{"formula": "tetragonal Ga4C2SSe", "sg": "I-4", "xc": "HSE12s", "calculated direct gap Eg,dir [eV]": 2.219, "hole conductivity effective mass (directional harmonic mean) [m_0]": 0.319}
{"formula": "rhombohedral GaAlPAs", "sg": "R3m", "case": "-3% uniaxial strain along [0001], other dimensions held", "xc": "SCAN0", "calculated direct gap Eg,dir [eV]": 2.894, "E_strain [meV atom⁻¹]": 10.70, "uniaxial stress (tension positive) [GPa]": -5.605}
{"formula": "rock salt NaBr", "sg": "Fm-3m", "case": "-2% uniaxial strain along [110]", "xc": "HSE06@PBE", "calculated direct gap Eg,dir [eV]": 5.284, "lab value": "unstrained NaBr (Fm-3m): band gap 7.1 eV"}
{"formula": "monoclinic AlNbO4", "sg": "P2/c", "xc": "SCAN", "calculated direct gap Eg,dir [eV]": 3.816}
{"formula": "rhombohedral Cs3NbSeTe3", "sg": "R3m", "xc": "r²SCAN0", "calculated direct gap Eg,dir [eV]": 2.984}
{"formula": "monoclinic Ca2HgO2Cl2", "sg": "C2/m", "xc": "r²SCAN+D3(BJ)", "calculated direct gap Eg,dir [eV]": 4.052}
{"formula": "rhombohedral GaAlN2", "sg": "R3m", "case": "+1.2% biaxial strain in the (0001) plane", "xc": "DD-r²SCANH", "calculated direct gap Eg,dir [eV]": 4.359}
{"formula": "rhombohedral Sn2Zn2SSe3", "sg": "R3m", "xc": "TASK", "calculated direct gap Eg,dir [eV]": 1.194}
{"formula": "tetragonal Mg3BN3", "sg": "P4/mmm", "case": "-1% biaxial strain in the (001) plane", "xc": "hybrid DFT (HSE06)", "calculated direct gap Eg,dir [eV]": 1.605}
{"formula": "wurtzite ZnS", "sg": "P6_3mc", "case": "-2.4% uniaxial strain along [11-20]", "xc": "DFT-PBEsol", "calculated direct gap Eg,dir [eV]": 2.072, "lab value": "unstrained ZnS (2H, P63mc): band gap 3.91 eV (2 K, gap at Gamma)"}
{"formula": "orthorhombic In4GaP4Sb", "sg": "Imm2", "case": "at 6 GPa", "xc": "evGW0@r²SCAN", "calculated direct gap Eg,dir [eV]": 1.251}
{"formula": "trigonal Sc2GeSb2Te7", "sg": "P-3m1", "case": "+2% biaxial strain in the (0001) plane, other dimensions held", "xc": "hybrid DFT (HSE06)", "calculated direct gap Eg,dir [eV]": 0.910}
{"formula": "monoclinic LaBiO4", "sg": "C2/c", "xc": "hybrid DFT (HSE06)", "calculated direct gap Eg,dir [eV]": 2.468}
{"formula": "orthorhombic MgN6", "sg": "Fddd", "xc": "hybrid DFT (HSE06)", "calculated direct gap Eg,dir [eV]": 5.660}
{"formula": "orthorhombic InSe", "sg": "Pnnm", "xc": "optB88-vdW", "calculated direct gap Eg,dir [eV]": 0.948, "lab value": "InSe (layered): smallest direct gap 1.42 eV (optical)"}
{"formula": "hexagonal AuCN", "sg": "P6mm", "xc": "evGW0@r²SCAN", "calculated direct gap Eg,dir [eV]": 2.377}
{"formula": "ScBa2TaO6", "sg": "Amm2", "xc": "DFT-PBEsol", "remark": "doubtful: two programs disagree under PBEsol", "calculated direct gap Eg,dir [eV]": 1.272, "lab value": "ScBa2TaO6 (Fm-3m): band gap 4.66 eV (powder, diffuse reflectance)"}
{"formula": "cubic Hf3N4", "sg": "I-43d", "case": "+3% uniaxial strain along [110]", "xc": "TASK", "calculated direct gap Eg,dir [eV]": 1.713, "lab value": "unstrained Hf3N4 (cubic Th3P4 type, I-43d): band gap 1.8 eV (nearly direct; spectroscopy combined with theory, soft X-ray spectroscopy)"}
{"formula": "In4P3As", "sg": "P3m1", "case": "+2.4% uniaxial strain along [0001], other dimensions held", "xc": "hybrid DFT (HSE06)", "calculated direct gap Eg,dir [eV]": 0.801, "E_strain [meV atom⁻¹]": 6.036, "uniaxial stress (tension positive) [GPa]": 3.006}
{"formula": "hexagonal BaSrAs2", "sg": "P-6m2", "case": "on the lattice of BaCaAs2", "xc": "hybrid DFT (HSE06)", "calculated direct gap Eg,dir [eV]": 1.167}
{"formula": "LiICl2", "sg": "P63/mmc", "xc": "hybrid DFT (HSE06)", "calculated direct gap Eg,dir [eV]": 1.924}
{"formula": "ScBi2SbS6", "sg": "P1", "case": "-1.2% uniaxial strain along [001]", "xc": "DD-RSH-CAM", "calculated direct gap Eg,dir [eV]": 2.528}
{"formula": "hexagonal CaZnOS", "sg": "P6_3mc", "case": "+1.5% uniaxial strain along [11-20]", "xc": "DFT (LDA)", "calculated direct gap Eg,dir [eV]": 2.976, "lab value": "unstrained CaZnOS (P63mc): band gap 3.7 eV (experimental value quoted from Sambrook et al. 2007)"}
{"formula": "trigonal Al2AsSb", "sg": "P3m1", "case": "+1% biaxial strain in the (0001) plane", "xc": "PBE0", "calculated direct gap Eg,dir [eV]": 1.481}
{"formula": "tetragonal Ag2CuAsO4", "sg": "I-4", "xc": "hybrid DFT (HSE06)", "calculated direct gap Eg,dir [eV]": 0.192}
{"formula": "monoclinic Ga2Ge2O7", "sg": "C2/m", "case": "on the lattice of Sc2Ge2O7", "xc": "hybrid DFT (HSE06)", "calculated direct gap Eg,dir [eV]": 3.468}
{"formula": "monoclinic CsRbOsO2F4", "sg": "Cm", "case": "+3% biaxial strain in the (001) plane", "xc": "optB88-vdW", "calculated direct gap Eg,dir [eV]": 1.320}
{"formula": "cubic Rb2SrOsO6", "sg": "Fm-3m", "case": "on the lattice of K2SrOsO6", "xc": "vdW-DF3-opt2", "calculated direct gap Eg,dir [eV]": 1.061}
{"formula": "orthorhombic BaSrCdAs2", "sg": "Cmc2_1", "case": "-2% biaxial strain in the (001) plane", "xc": "DFT-PBEsol", "calculated direct gap Eg,dir [eV]": 0.550}
{"formula": "tetragonal BaAg2O2", "sg": "I4_1/amd", "xc": "DFT (r2SCAN)", "calculated direct gap Eg,dir [eV]": 2.166}
{"formula": "monoclinic Sr3Al2As4", "sg": "C2/c", "case": "at 0.5 GPa", "xc": "DFT-PBEsol", "calculated direct gap Eg,dir [eV]": 1.079}
{"formula": "rhombohedral ZnAlAsS", "sg": "R3m", "xc": "DFT-PBEsol", "calculated direct gap Eg,dir [eV]": 1.157}